At the r²SCAN+U level, orthorhombic MnCr₂WO₈ in Immm, #71 shows a cell volume per atom of 10.1 Å³ per atom.

At the HSE06 level, tetragonal BaAg₂SiS₄ in I-42m, #121 shows a cell volume per atom of 23.3 Å³ per atom.

At the PBE level, TmRh4B4 in P42/nmc shows a cell volume per atom of 11.6 Å³ per atom.

According to r²SCAN+rVV10, monoclinic Ac₃SnS₃ in C2, #5 has a cell volume per atom of 28.7 Å³ per atom.

At the r²SCAN+D4 level, monoclinic C₄OS₅ in P2₁, #4 shows a cell volume per atom of 18.7 Å³ per atom. Measurements on C4OS5 (Pc) find a volume of 18.66 Å³/atom (294 K, diffraction).

According to r2SCAN, Ta3Re in Fm-3m has a cell volume per atom of 16.9 Å³ per atom.

According to r²SCAN+rVV10, AcHgN in C2/m has a cell volume per atom of 23.4 Å³ per atom.

At the r2SCAN level, cubic Sc₂OsTl in Fm-3m, #225 shows a cell volume per atom of 19.1 Å³ per atom.

At the HSE06+D3 level, trigonal PbMg₂I₆ in P-31m, #162 shows a cell volume per atom of 35.5 Å³ per atom.

At the r2SCAN level, tetragonal Mn₂Rh₄PtAlB₂ in P4/mbm, #127 shows a cell volume per atom of 12.6 Å³ per atom.

According to r²SCAN+rVV10, tetragonal KEu₂InS₄ in I-42m, #121 has a cell volume per atom of 23.9 Å³ per atom.

At the PBE level, tetragonal YCuBeSi₂ in I-4m2, #119 shows a cell volume per atom of 15.2 Å³ per atom.

At the r²SCAN+D4 level, monoclinic (C₆O₂Br₄)(Cl₂) in P2₁/c, #14 shows a cell volume per atom of 20.4 Å³ per atom.

At the r²SCAN+rVV10 level, tetragonal thallium gallium telluride in I4/mcm, #140 shows a cell volume per atom of 30.6 Å³ per atom. Experiment gives TlGaTe2 (I4/mcm) a volume of 30.48 Å³/atom (diffraction).

At the r2SCAN level, tetragonal Ba₂SnTcO₆ in P4/mmm, #123 shows a cell volume per atom of 13.6 Å³ per atom.

According to r2SCAN, cubic nickel antimony sulfide in P2₁3, #198 has a cell volume per atom of 17.4 Å³ per atom. As measured, it has a volume of 17.41 Å³/atom (diffraction).

At the r2SCAN level, monoclinic Mo₈P₅ in Pm, #6 shows a cell volume per atom of 14.3 Å³ per atom. When it is measured, the volume is 14.29 Å³/atom (diffraction).

At the r2SCAN level, hexagonal Fe₂ZrF₁₀ in P-6m2, #187 shows a cell volume per atom of 14.4 Å³ per atom.

At the r²SCAN+rVV10 level, hexagonal K₃Mo₆Te₆F in P-6m2, #187 shows a cell volume per atom of 29.6 Å³ per atom.

According to r2SCAN, tetragonal Na₂BeSiO₄ in I-4, #82 has a cell volume per atom of 10.5 Å³ per atom. Measurements on Na2BeSiO4 (Pca21) find a volume of 10.51 Å³/atom (diffraction).

At the r²SCAN+rVV10 level, tetragonal perovskite lead titanate shows a cell volume per atom of 12.6 Å³ per atom. As measured, it has a volume of 12.63 Å³/atom (diffraction).

According to r²SCAN+U, tetragonal SrY₂Fe₂O₇ in P4₂/mnm, #136 has a cell volume per atom of 12.3 Å³ per atom.

At the r²SCAN+rVV10 level, MgFeP in P4/nmm shows a cell volume per atom of 14.7 Å³ per atom.

At the r2SCAN level, TaPd2 in Immm shows a cell volume per atom of 15.5 Å³ per atom. Experimentally, TaPd2 (Immm) has a volume of 15.36 Å³/atom (diffraction).